Crystal & Space group & Case & Theory & Remark & Result & measured \\
\hline
SrMn(CO$_{3}$)$_{2}$ & P$\bar{3}$1c & - & r²SCAN+U & - & magnetic moment per atom 0.00 μB/atom & - \\
(100)-oriented VFe surface & I4/mcm & - & GGA-PBEsol & - & surface energy σ 2.71 J/m2 & - \\
Ge$_{2}$SiS$_{6}$ & R$\bar{3}$m & - & r²SCAN+rVV10 & - & calculated band-gap energy 0.79 eV & - \\
NiB$_{3}$ & Pnma & - & r²SCAN & - & density ρ 4.93 g/cm^3; E$_{hull}$ (compound itself excluded from the hull) 328 meV atom⁻¹; atomization energy per atom 5.60 eV per atom; total DOS at the Fermi energy 0.19 per eV per atom & - \\
Sc$_{4}$As$_{2}$S$_{3}$ & P2$_{1}$/m & - & r²SCAN+rVV10 & - & density ρ 3.73 g/cm^3; E$_{hull}$ (compound itself excluded from the hull) 43 meV atom⁻¹; atomization energy per atom 5.48 eV per atom; total DOS at the Fermi energy 0.01 per eV per atom & - \\
PrCd$_{3}$ & Fm$\bar{3}$m & - & r²SCAN & - & mean atomic volume 24.2 Å³/atom & - \\
SrI$_{2}$ & Pbca & - & HSE & - & calculated band-gap energy 4.94 eV & - \\
Au$_{4}$Bi$_{2}$S & C2/m & - & r²SCAN+rVV10 & - & calculated band-gap energy 0.00 eV & - \\
Cu$_{3}$AlO$_{6}$ & Pmma & - & r²SCAN+U & the magnetic order is undecided & maximum atomic magnetic moment μ$_{max}$ 0.78 μ_B; μ$_{0M}$ 0.18 T; absolute DOS spin polarization at E$_{F}$ 23 %; min(E$_{non}$-FM) − E$_{FM}$ 1 meV per magnetic atom & - \\
HfIn & C2/c & NM calculation & r²SCAN & - & density ρ 10.93 g/cm^3; atomization energy per atom 4.60 eV per atom; total DOS at the Fermi energy 0.564 per eV per atom & - \\
Pr6CoBr10 & P-1 & - & r²SCAN+rVV10 & - & ΔE$_{f}$ -1.77 eV per atom & - \\
BaTaO3 & Pm-3m & (211) surface & GGA-PBEsol & - & surface energy σ 1.41 J/m2 & - \\
V4Pt5Ge5 & I-4 & - & HSE & - & calculated smallest direct band-gap energy E$_{g}$,dir 1.47 eV; calculated band-gap energy (incl. SOC) 1.24 eV & - \\
Cu$_{2}$ZnGe$_{2}$ & R$\bar{3}$m & - & r²SCAN & - & mean atomic volume 16.4 Å³/atom & - \\
post-spinel NaRu$_{2}$O$_{4}$ & - & - & r²SCAN & - & bulk modulus 174 GPa & - \\
IrSe$_{2}$ & P$\bar{3}$m1 & NM calculation & r²SCAN+rVV10 & - & mean atomic volume 21.5 Å³/atom & IrSe2 (Pnma): volume 19.35 Å³/atom (diffraction) \\